Computed values

r2SCAN meta-GGA predicts that a neutral O monovacancy in Mg2Al2Ti5O15 in No. 12 (remark: unsure) has a change in net magnetic moment per vacancy of 0.00 Bohr magnetons.
r2SCAN meta-GGA gives Fe5Ga in No. 65 a bulk modulus of 152 GPa.
r2SCAN+rVV10 predicts that Nd5AgSe8 in No. 82 (remark: 4f moments left out) has a total magnetic moment per atom of 0.00 Bohr magnetons per atom.
r2SCAN meta-GGA predicts that chalcopyrite GaAlAs2 has a ρ of 4.49 g cm⁻³ and an E_hull (compound itself excluded from the hull) of 4 meV per atom.
r2SCAN meta-GGA predicts that the H interstitial in Ba3Nb16O23 in No. 65 has an E_b of one added H atom of 0.50 eV, a V(host + one H atom) − V(host) of 1.1 Å³ and a net cell magnetic moment change ΔM for one added H atom of 0.00 Bohr magnetons.
r2SCAN+rVV10 gives the (01-12) surface of BaCoO2 in P3121 a surface energy γ of 0.79 J/m^2.
r2SCAN meta-GGA predicts that Bi2TiO5 in No. 62 has an ion-clamped dielectric constant (r²SCAN) of 5.32.
r2SCAN+rVV10 predicts that CuZn3InS5 in No. 20 has a modulus of rigidity (G) of 32 GPa and an E of 84 GPa.
GGA-PBEsol predicts that Gd3Pd5 in Cmcm has a ρ of 10.74 g cm⁻³, an E_hull (compound itself excluded from the hull) of -10 meV per atom and a total DOS at the Fermi energy of 0.40 per eV per atom.
band alignment (HSE06, as a correction to r2SCAN+rVV10) gives ZnBeSi2N4 (0 1 0) in No. 7 (against: TiO2) (remark: about 0.4 eV more on a face of like energy) a HSE06 conduction band offset at the most stable surface relative to rutile TiO2 of 3.86 eV.
r2SCAN+U gives the (100) surface of NiSiO3 in C2/c a surface energy γ of 1.30 J/m^2.
r2SCAN meta-GGA predicts that ThPb3 (1 1 1) in No. 221 has a work function φ of 3.74 eV.
r2SCAN meta-GGA gives Dy4Cd in No. 139 (remark: 4f moments left out) a total magnetic moment per atom of 0.21 Bohr magnetons per atom.
Measurements on Pd3Pb (Pm-3m) find a formation enthalpy of -118.4 kJ/mol (high-temperature direct synthesis calorimetry). GGA-PBEsol gives L12 Pd3Pb an enthalpy of formation of -0.30 eV atom⁻¹.
r2SCAN+rVV10 predicts that Ga7AsSe20 (1 0 0) in No. 8 has a surface energy γ of 0.17 J/m^2.
r2SCAN meta-GGA predicts that NaSrBi2 in No. 12 (treated as non-magnetic) has an average volume per atom of 37.7 Å³/atom.